Simulation summary

crystal, symmetry, case, functional, remark, result, measured
monoclinic AsS₃F, Pc, -, r2SCAN+D3(BJ), -, volume 23.3 Å³ per atom, -
tetragonal Fe₂WCSn, P4/mmm, "(001)-plane biaxial strain: +2%, cell clamped out of plane", r2SCAN+rVV10, -, net magnetic moment 0.80 μB per atom, -
orthorhombic Cs₂CdSe₂, Ibam, -, SevenNet-0+D3(BJ) (machine-learned potential), without LO-TO splitting, highest zone-center phonon frequency 151 cm⁻¹, -
monoclinic Hf₃Ti₂S₅Se₅, Cm, biaxially strained by -3% in the (010) plane, BEEF-vdW, -, "energy relative to the unstrained cell 10.12 meV/atom; mean in-plane stress, positive in tension -2.200 GPa", -
triclinic C₂₂H₁₉NOSe, P1, at p = 1 GPa, HSE06+D3(BJ), -, computed smallest direct gap 3.100 eV, -
NiPtGe4, P21212, -, r²SCAN, -, computed band gap 0.00 eV, -
monoclinic MgSn₂PbTe₄, P2/m, -, HSE06, doubtful: the gap is so narrow that the bands may be inverted, mean electron effective mass 0.20 electron masses, -
tetragonal LaAgC, P4/nmm, at the lattice parameters of LaAgO, r²SCAN, -, computed band gap 0.00 eV, -
trigonal LaAlSi₂, P-3m1, -, HISS, -, computed band gap 0.00 eV, -
tetragonal W₄NbMo₅, P4/mmm, at the lattice parameters of Ta₄NbMo₅, r²SCAN, -, mean distance to the nearest neighbour 2.777 Å; mean distance from the W site to its 8 nearest neighbours 2.779 Å, -
cubic Ne, Im-3m, at p = 1.5 GPa, PBEsol+D3(BJ), -, computed band gap 12.17 eV, "Ne (solid, Fm-3m) at ambient pressure: band gap 21.58 eV"
vacancy-ordered double perovskite Cs₂TeI₆, -, -, CHGNet 0.3.0 (machine-learned potential), -, longitudinal speed of sound in a polycrystal 1.780 km/s; transverse speed of sound in a polycrystal 0.676 km/s; elastic Debye temperature 62.77 K, -
monoclinic CaNbVO₆, Cm, strained +3% in shear between [010] and [100], PBEsol, -, median energy of the optical transitions 6.107 eV; energy relative to the unstrained cell 1.764 meV/atom; shear stress 1.500 GPa, -
tetragonal NbIr, P4/mmm, biaxially strained by -0.8% in the (100) plane, r²SCAN, -, volume 15.7 Å³ per atom, unstrained NbIr (P4/mmm): volume 15.68 Å³/atom (diffraction)
tetragonal K₂O, P4₂/mnm, -, PBEsol, -, density 2.052 g/cm³; mean distance to the nearest neighbour 2.635 Å; lattice constant a 6.054 Å; lattice constant c 4.159 Å; mean distance from the K site to its 3 nearest neighbours 2.644 Å, K2O (Fm-3m): density 2.3 g/cm³ (298 K)
tetragonal CaPtGa₆, P4/mmm, biaxially strained by -1% in the (001) plane, r²SCAN, -, density of states within about 0.2 eV of the Fermi level 0.277 states/eV per atom, -
triclinic C₆H₈B₂O₄, P-1, biaxially strained by +2.4% in the (010) plane, N12-SX, doubtful, hole mass (harmonic mean over directions) 1.694 m_e, -
triclinic C₁₀H₃Br₂Cl₂IN₂, P1, -, rVV10, doubtful, mean electron effective mass 5.42 electron masses, -
rhombohedral ScCuSO, R3m, -, PBEsol, -, density 4.035 g/cm³; mean distance to the nearest neighbour 1.975 Å; lattice constant a 3.432 Å; lattice constant c 18.95 Å; mean distance from the Sc site to its 3 nearest neighbours 2.146 Å, -
MgLa2ZrO6, R-3, +0.5% biaxial strain in the (0001) plane, MACE-MPA-0 (machine-learned potential), -, "energy relative to the unstrained cell 0.679 meV/atom; mean in-plane stress, positive in tension 1.603 GPa", -
triclinic C₅H₁₀N₂O₇P₂, P-1, at p = 2 GPa, HSE06+D3, doubtful, mean electron effective mass 8.87 electron masses, -
MgSc2GeN4, I-42m, "-1.5% uniaxial strain along [100], other dimensions held", r²SCAN, -, "energy relative to the unstrained cell 2.027 meV/atom; uniaxial stress, positive in tension -2.921 GPa", -
orthorhombic Fe₅CoPd₄, Cmmm, -, PBEsol, -, largest spin moment on one atom 2.939 μB, -
tetragonal NbN, I4₁md, -, r²SCAN, -, density 8.168 g/cm³; mean distance to the nearest neighbour 2.219 Å; lattice constant a 2.905 Å; lattice constant c 10.31 Å; mean distance from the N site to its 6 nearest neighbours 2.234 Å, "NbN (cubic, Fm-3m): density 8360 kg/m³, or 8.36 g/cm³"